First-principles data

Formula & Symmetry & Method & Magnetic moment [μB/atom] & observed \\
\hline
ZnCr2Se4 & Fd-3m & SCAN & 0.9 & saturation moment per atom = 0.8571 μB (spinel, 2 K, magnetisation) \\
Fe$_2$Au$_3$Ni$_3$ & Pmmm & r2SCAN & 1.1 & - \\